Computed values

rock-salt lutetium monosulfide, Cl<sub>S</sub> center, with 25% chlorine by WC → near-Fermi-level density of states (DOS, window half-width ≈ 0.4 eV) 0.483 states/eV per atom
MgTe (space group R-3m), sheet, 1 layer by HSE06+D3 → theoretical band-gap energy 3.75 eV; vs measured: bulk MgTe (F-43m): band gap = 3.6 eV